{"compound": "Ni3RuSi4", "space_group": "Pm", "system": "(111) surface, no spin", "method": "r2SCAN meta-GGA", "specific surface energy [J/m^2]": 1.97}
{"compound": "NiNa2O2", "space_group": "Cmc21", "method": "the Bethe-Salpeter equation for an X-ray absorption spectrum (on r2SCAN's bands)", "remark": "at one of O's 2 sites", "BSE absorption cross-section at the first O K-edge peak [Mb]": 2.20}
{"compound": "AlAg2Li", "space_group": "Fm-3m", "method": "G₀W₀@r2SCAN", "G0W0 electron lifetime at 2 eV [fs]": 11.0, "electron inelastic mean free path λ at 2 eV in the G0W0 approximation [nm]": 12.5, "electron inelastic mean free path λ at 5 eV in the G0W0 approximation [nm]": 3.23, "hot-hole lifetime at 2 eV (G0W0) [fs]": 8.5, "G0W0 hole inelastic mean free path at 2 eV [nm]": 9.0}
{"compound": "KVO2(TeO4)·H2O(011) slab", "space_group": "P21/c", "method": "r2SCAN meta-GGA", "specific surface energy [J/m^2]": 0.30}
{"compound": "Nb2CaO4", "space_group": "Pbcm", "method": "HSE06 hybrid DFT", "computed energy band gap [eV]": 2.08}
{"compound": "CaSc2O4", "space_group": "Pnma", "method": "an optimally tuned hybrid", "computed energy band gap [eV]": 6.04}
{"compound": "MgP2", "space_group": "Pna21", "system": "gap: HSE06, wavelength: 589, thickness: 500", "method": "r2SCAN meta-GGA", "computed Kane energy E_P of the lowest direct interband transition [eV]": 0.21}
{"compound": "Pt4La3", "space_group": "R-3", "method": "DFT (PBEsol)", "ρ_ph(300 K) along the most conductive axis [μΩ-cm]": 45.17, "electrical resistivity anisotropy ratio (max/min)": 2.23, "phonon contribution to the electrical resistivity at 77 K (Ziman formula) [μΩ-cm]": 15.76, "relative temperature coefficient of the electron-phonon resistivity, d(ln ρ)/dT, at 300 K [% per K]": 0.341, "τ_Drude(300 K) [fs]": 10.4, "DFT-PBEsol intraband plasma frequency [eV]": 2.57}
{"compound": "AlZr3C4", "space_group": "Pm-3m", "method": "DFT (PBEsol)", "ω_log [meV]": 31.0, "London penetration depth λ_L in the clean limit [nm]": 52, "clean-limit coherence length [nm]": 622, "twice the first moment of the Eliashberg function α²F(ω) [meV²]": 694}
{"compound": "BiCoZr", "space_group": "F-43m", "method": "HSE06 hybrid DFT", "computed E_g^dir [eV]": 2.27}
{"compound": "AlMg2AgTe4", "space_group": "I-42m", "method": "a thermal average over PBEsol's bands (fitted to HSE06's, with spin-orbit coupling)", "HSE06 hole conductivity mass m*_cond [m_e]": 0.776}
{"compound": "rock salt yttrium monoselenide", "method": "DFT (PBEsol)", "ω_log [meV]": 11.3, "London penetration depth λ_L in the clean limit [nm]": 40, "clean-limit coherence length [nm]": 180, "relative width of the superconducting gap distribution on the Fermi surface [%]": 69, "twice the first moment of the Eliashberg function α²F(ω) [meV²]": 132}
{"compound": "åkermanite (dicalcium magnesium disilicate)", "method": "r2SCAN meta-GGA", "B_0 [GPa]": 97, "measured": "bulk modulus 93.5 GPa (powder, synchrotron X-ray diffraction)"}
{"compound": "Bi2Se2S", "space_group": "R-3m", "method": "r2SCAN+D4", "lattice thermal conductivity κ_a at 300 K from r2SCAN BTE calculations [W m-1 K-1]": 2.94, "lattice thermal conductivity along the b axis at 300 K (BTE, r2SCAN) [W m-1 K-1]": 2.94, "κ_L along c at 300 K (r2SCAN-BTE) [W m-1 K-1]": 0.88, "four-phonon contribution to the total scattering rate of heat-carrying phonons at 300 K (BTE, r2SCAN) [%]": 8.0, "Λ at κ_cum/κ_L = 0.5 (r2SCAN phonon BTE, 300 K) [nm]": 38.3, "direction-averaged phonon thermal conductivity of the isotopically pure crystal at 300 K from the Boltzmann transport equation with r2SCAN [W m-1 K-1]": 2.26}
{"compound": "P4O7S", "space_group": "P-1", "system": "(1-11) surface", "method": "r2SCAN+rVV10", "specific surface energy [J/m^2]": 0.14}
{"compound": "chalcopyrite copper aluminum disulfide", "method": "r2SCAN meta-GGA", "lattice thermal conductivity κ_a at 300 K from r2SCAN BTE calculations [W m-1 K-1]": 7.12, "lattice thermal conductivity along the b axis at 300 K (BTE, r2SCAN) [W m-1 K-1]": 7.12, "κ_L along c at 300 K (r2SCAN-BTE) [W m-1 K-1]": 6.90, "Λ at κ_cum/κ_L = 0.5 (r2SCAN phonon BTE, 300 K) [nm]": 315.3, "direction-averaged phonon thermal conductivity of the isotopically pure crystal at 300 K from the Boltzmann transport equation with r2SCAN [W m-1 K-1]": 7.07, "four-phonon contribution to the total scattering rate of heat-carrying phonons at 300 K (BTE, r2SCAN) [%]": 14.3}
{"compound": "NaCuSO4F", "space_group": "C2/c", "method": "r2SCAN+U", "E_f [eV atom⁻¹]": -1.77}
{"compound": "NaCl-type strontium selenide", "method": "r2SCAN+rVV10", "max. principal κ_L (300 K, BTE, r2SCAN) [W m-1 K-1]": 17.67}
{"compound": "PdCaBa", "space_group": "P21/c", "method": "r2SCAN, for the best-conducting or the mean polarisation", "lowest plasmon energy for the electric field along the most conductive direction or averaged over directions [eV]": 8.56}
{"compound": "CdAg2SiS4", "space_group": "Pmn21", "method": "r2SCAN's bands fitted to HSE06's (with spin-orbit coupling)", "E_g used (HSE06+SOC) [eV]": 2.20}
{"compound": "β′-molybdenum trioxide", "method": "r2SCAN meta-GGA", "G-modulus [GPa]": 42, "Young's modulus of elasticity [GPa]": 89}
{"compound": "SnTm2Te", "space_group": "R-3m", "method": "r2SCAN+rVV10", "remark": "4f moments left out", "net magnetic moment μ [μB/atom]": 0.00}
{"compound": "antifluorite Mg2Ge", "space_group": "Fm-3m", "method": "r2SCAN meta-GGA", "max. principal κ_L (300 K, BTE, r2SCAN) [W m-1 K-1]": 10.11}
{"compound": "DyCo2Ge2", "space_group": "I4/mmm", "method": "DFT (PBEsol)", "remark": "4f moments left out", "net magnetic moment μ [μB/atom]": 0.00}